{"formula": "rhombohedral Sc2MnMoO6", "sg": "R3", "xc": "HSE", "remark": "doubtful: the run may have ended in a false, metastable or unconverged electronic or spin state", "magnetic moment [Bohr magnetons per atom]": 0.50}
{"formula": "hexagonal Hf4C2AsS", "sg": "P-6m2", "xc": "MACE-MPA-0 (machine-learned potential)", "atomic volume [Å³ per atom]": 15.4}
{"formula": "Bi3SbSe2Te4", "sg": "Pm", "case": "-1% biaxial strain in the (010) plane", "xc": "r2SCAN+D3(BJ)", "calculated smallest valence-to-conduction band gap at the same k-point [eV]": 0.369}
{"formula": "orthorhombic Y2GaAl4Si", "sg": "Amm2", "case": "+1.5% biaxial strain in the (001) plane, other dimensions held", "xc": "OFR2", "density of states within about 0.2 eV of the Fermi energy [states/eV per atom]": 0.250}
{"formula": "trigonal NbW2MoSe8", "sg": "P3m1", "xc": "r²SCAN", "density of states within about 0.4 eV of the Fermi energy [states/eV per atom]": 0.223}
{"formula": "Bi2RuAlO6", "sg": "R-3", "case": "+1.5% biaxial strain in the (0001) plane", "xc": "GGA-PBEsol", "atomic volume [Å³ per atom]": 11.7}
{"formula": "monoclinic PbTiGeO5", "sg": "C2/c", "xc": "HSE", "enthalpy of formation [eV per atom]": -2.19}
{"formula": "triclinic C22H12N2O2S", "sg": "P-1", "case": "at 0.5 GPa", "xc": "rVV10", "remark": "without LO-TO splitting", "highest Γ-point phonon frequency [cm^-1]": 3183}
{"formula": "rhombohedral NiCo4Ge2", "sg": "R-3m", "case": "+1.5% biaxial strain in the (0001) plane", "xc": "HISS", "magnetic moment [Bohr magnetons per atom]": 1.08}
{"formula": "Ga2Al2N3Sb", "sg": "Cm", "xc": "r2SCAN+rVV10", "atomic volume [Å³ per atom]": 16.6}
{"formula": "Ge2S3H2", "sg": "R-3", "case": "at 3 GPa", "xc": "rev-vdW-DF2", "atomic volume [Å³ per atom]": 17.8}
{"formula": "tetragonal ZrFeSi", "sg": "P4/nmm", "xc": "r²SCAN", "density of states within about 0.2 eV of the Fermi energy [states/eV per atom]": 0.450, "VRH shear modulus G [GPa]": 90.59, "Young's modulus (Voigt–Reuss–Hill average) [GPa]": 226.5, "elastic tensor component C11 [GPa]": 269.7, "elastic tensor component C12 [GPa]": 95.33, "elastic tensor component C13 [GPa]": 94.28}
{"formula": "monoclinic Cu2GeSe3", "sg": "Cm", "case": "on the lattice of Cu2GeS3", "xc": "SOGGA11", "density of states within about 0.4 eV of the Fermi energy [states/eV per atom]": 0.352}
{"formula": "monoclinic Sn4Ge2S3Te3", "sg": "P2/m", "case": "at 6 GPa", "xc": "r²SCAN", "atomic volume [Å³ per atom]": 24.6}
{"formula": "CaCrRh2", "sg": "P4/mmm", "case": "at 3 GPa", "xc": "OFR2", "atomic volume [Å³ per atom]": 15.7}
{"formula": "Nb2Co2SiGe", "sg": "P-4m2", "case": "-2.4% uniaxial strain along [001]", "xc": "HSE", "a-axis lattice constant [Å]": 3.985, "lattice constant c [Å]": 5.466, "density [g cm⁻³]": 7.736, "average nearest-neighbor distance [Å]": 2.411, "shortest Co–neighbor distance in the first coordination shell [Å]": 2.402, "maximum first-shell bond length around cobalt [Å]": 2.431}
{"formula": "hexagonal TlCuO2", "sg": "P63/mmc", "case": "-1.5% biaxial strain in the (0001) plane", "xc": "r²SCAN", "a-axis lattice constant [Å]": 3.425, "lattice constant c [Å]": 11.85, "density [g cm⁻³]": 8.278, "average nearest-neighbor distance [Å]": 1.934, "shortest O–neighbor distance in the first coordination shell [Å]": 1.818, "maximum first-shell bond length around oxygen [Å]": 1.818}
{"formula": "Cs3VO4", "sg": "Imm2", "case": "on the lattice of Cs3TaO4", "xc": "LAK", "calculated electronic band gap [eV]": 3.63}
{"formula": "tetragonal Pt4In3Al", "sg": "I4/mmm", "xc": "PET-OMAD-S (machine-learned potential)", "remark": "doubtful: this method may have relaxed the cell to another structure than the given one", "VRH shear modulus G [GPa]": 32.70, "Young's modulus (Voigt–Reuss–Hill average) [GPa]": 91.68}
{"formula": "tetragonal CaMnO2", "sg": "P4/mmm", "xc": "r2SCAN-L", "remark": "not the ground state", "enthalpy of formation [eV per atom]": -2.44}
{"formula": "orthorhombic Al4B3P7", "sg": "Imm2", "xc": "PET-OMat-S (machine-learned potential)", "atomic volume [Å³ per atom]": 16.6}
{"formula": "trigonal Ca3Zn2Ga", "sg": "P-3m1", "case": "+1% biaxial strain in the (10-10) plane", "xc": "WC", "calculated electronic band gap [eV]": 0.00}
{"formula": "monoclinic Pb3Te2Br2", "sg": "C2/m", "xc": "PET-MAD-S 1.6 (machine-learned potential)", "atomic volume [Å³ per atom]": 38.7}
{"formula": "monoclinic Ca2ZrSnO6", "sg": "Pm", "xc": "GGA-PBEsol", "calculated electronic band gap [eV]": 2.63}
{"formula": "Cu2GaAlS2Se2", "sg": "C2", "xc": "mBEEF", "CBM effective mass [m0]": 0.19}
{"formula": "anatase-type ZrO2", "experiment": "ZrO2 (P21/c): volume 11.88 Å³/atom (diffraction)", "xc": "optB88-vdW", "atomic volume [Å³ per atom]": 14.6}
{"formula": "rhombohedral HfSeBr2", "sg": "R3m", "xc": "MACE-MPA-0 (machine-learned potential)", "remark": "without LO-TO splitting", "highest Γ-point phonon frequency [cm^-1]": 322}
{"formula": "tetragonal Sr2Ti2O5", "sg": "P4/mmm", "xc": "GGA-PBEsol", "enthalpy of formation [eV per atom]": -3.01}
{"formula": "orthorhombic CoNiRu6", "sg": "Cmmm", "xc": "GGA-PBEsol", "density of states within about 0.2 eV of the Fermi energy [states/eV per atom]": 1.618, "spin polarization near EF [%]": -12.60, "maximum atom-resolved spin moment [Bohr magnetons]": 1.747}
{"formula": "tetragonal Bi4Ti3O12", "sg": "I4/mmm", "case": "at 7.5 GPa", "experiment": "Bi4Ti3O12 (phase not stated) at ambient pressure: band gap 3.1 eV", "xc": "r2SCAN0", "calculated electronic band gap [eV]": 4.39}
{"formula": "orthorhombic ZnInGaSnN4", "sg": "Amm2", "case": "Cm order with 50% unlike pairs", "xc": "r²SCAN", "atomic volume [Å³ per atom]": 13.5}
{"formula": "rhombohedral CdInPS", "sg": "R3m", "xc": "PET-OMAD-S (machine-learned potential)", "K0 [GPa]": 60}